DFT results

SevenNet-l3i5 (machine-learned potential) run on LaGeNbO6 (space group P-31c) finished: V/N = 14 Å3/atom
SevenNet-0 (machine-learned potential) run on Sc3AsSeS (space group Imm2) finished: V/N = 20 Å3/atom
PET-OMat-S+D3(BJ) (machine-learned potential) run on NpBr3 (space group P63/m) finished: V/N = 29 Å3/atom [lab value: volume = 29.73 Å³/atom (diffraction)]
PET-OMAD-S (machine-learned potential) run on Sn2Ta (space group Fddd) finished: V/N = 22 Å3/atom [lab value: volume = 22.04 Å³/atom (diffraction)]
EAM (force field) run on Au5Co4 (space group I4/mmm) (remark: doubtful: it relaxed to a cell whose proportions differ from the given one's by over 8%) finished: V/N = 14 Å3/atom
MS-B86bl run on Sn3SeTe2 (space group I4/mmm), +1% uniaxial strain along [001] finished: V/N = 31 Å3/atom
mBEEF run on Zr3S (space group P6322) finished: V/N = 21 Å3/atom
SCAN run on FePb2H6 (space group Fm-3m) finished: V/N = 11 Å3/atom
HSE06+D3(BJ) run on GaAuF5 (space group P4/n) finished: V/N = 15 Å3/atom
PBEsol run on CuScS2 (space group R-3m) finished: V/N = 21 Å3/atom [lab value: CuScS2 (P3m1): volume = 18.40 Å³/atom (diffraction)]
r2SCAN run on CuNi2Co3 (space group C2/m) finished: V/N = 11 Å3/atom
r2SCAN+D3(BJ) run on Sb3TeS2 (space group P-3m1) finished: V/N = 28 Å3/atom
PBEsol run on ordered AlP0.25As0.25Sb0.5 (space group Cm), uniaxial strain ∥ [001]: +1.5% finished: V/N = 25 Å3/atom
r2SCAN run on AuPdSc2 (space group P4/mmm) finished: V/N = 19 Å3/atom
PET-OMat-S (machine-learned potential) run on NiCo2Fe (space group I-4m2) finished: V/N = 11 Å3/atom
PET-OMat-S (machine-learned potential) run on trigonal BaSi2, -0.75% isotropic strain within the (11-20) plane finished: V/N = 25 Å3/atom [lab value: unstrained BaSi2 (P-3m1): volume = 25.20 Å³/atom (diffraction)]
r2SCAN+SOC run on MoTiTa2Si4 (space group Pmm2), uniaxial strain ∥ [010]: -0.5% finished: V/N = 15 Å3/atom
PBEsol run on PdCo2PtGe2 (space group Amm2), at 3 GPa finished: V/N = 13 Å3/atom
HSEsol run on Al2CS (space group I-42d) finished: V/N = 15 Å3/atom
MS0 run on Au5Nb (space group Cmmm), +1% isotropic strain within the (001) plane finished: V/N = 17 Å3/atom
PET-OMat-S (machine-learned potential) run on Al5CoTa (space group P4/mmm) finished: V/N = 15 Å3/atom
PET-OMat-S (machine-learned potential) run on Au3Cr (space group Pm-3m), -1% isotropic strain within the (001) plane finished: V/N = 17 Å3/atom
r2SCAN+D3(BJ) run on C3BrN (space group P21/m) finished: V/N = 18 Å3/atom
PET-OMat-S (machine-learned potential) run on InMg (space group C2/m) finished: V/N = 24 Å3/atom [lab value: InMg (P4/mmm): volume = 23.03 Å³/atom (diffraction)]